Calculated properties

r2SCAN meta-GGA predicts that SnSiO4 in I-4, tetragonal has a lattice constant a of 5.251 Å, a lattice constant c of 7.781 Å, a density of 3.263 g/cm³, a mean distance to the nearest neighbour of 1.677 Å, a shortest distance from Sn to its first shell of neighbours of 1.936 Å and a longest distance from Sn to its first shell of neighbours of 1.936 Å.

DFT (PBEsol) gives VPdS2 in R-3m, rhombohedral a lattice constant a of 3.054 Å, a lattice constant c of 22.53 Å, a density of 6.062 g/cm³ and a mean distance to the nearest neighbour of 2.278 Å.

HSE06 hybrid DFT predicts that Cs6OTe2 in Fm-3m, cubic has a lattice constant a of 11.64 Å, a density of 4.497 g/cm³ and a mean distance to the nearest neighbour of 3.084 Å.

r2SCAN meta-GGA gives half-Heusler NbIrGe (ε_[111] = +1.5%, uniaxial) a lattice constant a of 6.001 Å, a density of 11.00 g/cm³, a mean distance to the nearest neighbour of 2.592 Å, a shortest distance from Ge to its first shell of neighbours of 2.592 Å, a longest distance from Ge to its first shell of neighbours of 2.618 Å and a mean transverse strain of -0.425 %.

DFT (PBEsol) predicts that Ag2HgSnSTe3 in Cm, monoclinic (at 2 GPa) has a lattice constant a of 8.646 Å, a lattice constant b of 8.815 Å, a lattice constant c of 7.440 Å, a density of 6.805 g/cm³, a mean distance to the nearest neighbour of 2.561 Å and a shortest distance from S to its first shell of neighbours of 2.428 Å.

r2SCAN meta-GGA gives In2Ga3As5 in I-4m2, tetragonal a lattice constant a of 4.125 Å, a lattice constant c of 29.34 Å, a density of 5.411 g/cm³ and a mean distance to the nearest neighbour of 2.504 Å.

r²SCAN+D3(BJ) gives InSe in C2/m a lattice constant a of 17.37 Å, a lattice constant b of 4.014 Å, a lattice constant c of 10.27 Å, a density of 5.479 g/cm³, a mean distance to the nearest neighbour of 2.651 Å and a β of the conventional cell of 100.1 °. In the lab, InSe (phase not stated) shows a density of 5.55 g/cm³.

HSE06 hybrid DFT gives LiRuF6 in P312, trigonal a lattice constant a of 4.953 Å, a lattice constant c of 4.656 Å, a density of 3.727 g/cm³, a mean distance to the nearest neighbour of 1.885 Å, a shortest distance from Ru to its first shell of neighbours of 1.855 Å and a longest distance from Ru to its first shell of neighbours of 1.855 Å.

r2SCAN meta-GGA predicts that Mg3Zn3S2Te3Se in Cm, monoclinic (ε_[010] = -1%, uniaxial) has a lattice constant a of 18.35 Å, a lattice constant b of 4.166 Å, a lattice constant c of 8.481 Å, a density of 4.186 g/cm³, a mean distance to the nearest neighbour of 2.499 Å and a shortest distance from Mg to its first shell of neighbours of 2.488 Å.

r²SCAN+rVV10 gives SnBiO2Br in I4mm a lattice constant a of 3.899 Å, a lattice constant c of 13.07 Å, a density of 7.349 g/cm³ and a mean distance to the nearest neighbour of 2.472 Å.

r2SCAN meta-GGA predicts that tetragonal ZrO2 (at 10 GPa) has a lattice constant a of 3.559 Å, a lattice constant c of 5.108 Å, a density of 6.326 g/cm³, a mean distance to the nearest neighbour of 2.074 Å, a shortest distance from O to its first shell of neighbours of 2.074 Å and a longest distance from O to its first shell of neighbours of 2.074 Å. In the lab, ZrO2 (P42/nmc) at ambient pressure shows a = 3.596, c = 5.177 Å (diffraction). In the lab, ZrO2 (tetragonal, P42/nmc) at ambient pressure shows a density of 6.1 g/cm³.

r2SCAN meta-GGA gives Mg2AuAg in P4/mmm, tetragonal a lattice constant a of 4.581 Å, a lattice constant c of 3.371 Å, a density of 8.296 g/cm³ and a mean distance to the nearest neighbour of 2.844 Å.

r²SCAN+D3(BJ) predicts that GeAsSe in Pnna, orthorhombic (-3% equibiaxial strain in (001)) has a lattice constant a of 4.929 Å, a lattice constant b of 9.878 Å, a lattice constant c of 12.22 Å, a density of 5.059 g/cm³, a mean distance to the nearest neighbour of 2.368 Å and a shortest distance from Se to its first shell of neighbours of 2.337 Å. In the lab, GeAsSe (Pnna) shows a = 5.062, b = 10.117, c = 11.687 Å (diffraction, on the paper's own axes). In the lab, unstrained GeAsSe (Pnna) shows a density of 5.03 g/cm³ (X-ray density, X-ray diffraction).

r2SCAN meta-GGA predicts that CdHgSTe in Pmm2, orthorhombic has a lattice constant a of 4.424 Å, a lattice constant b of 4.427 Å, a lattice constant c of 6.188 Å, a density of 6.476 g/cm³ and a mean distance to the nearest neighbour of 2.647 Å.

r2SCAN meta-GGA predicts that BeZn2CdSeTe3 in Pm, monoclinic (at 4 GPa) has a lattice constant a of 7.217 Å, a lattice constant b of 4.120 Å, a lattice constant c of 7.245 Å, a density of 5.852 g/cm³, a mean distance to the nearest neighbour of 2.438 Å and a shortest distance from Be to its first shell of neighbours of 2.373 Å.

HSE06 hybrid DFT gives CuAuCdGeS3Te in P1 (at 4 GPa) a lattice constant a of 5.713 Å, a lattice constant c of 6.678 Å, a density of 6.356 g/cm³, a mean distance to the nearest neighbour of 2.329 Å, a shortest distance from Cu to its first shell of neighbours of 2.265 Å and a longest distance from Cu to its first shell of neighbours of 2.579 Å.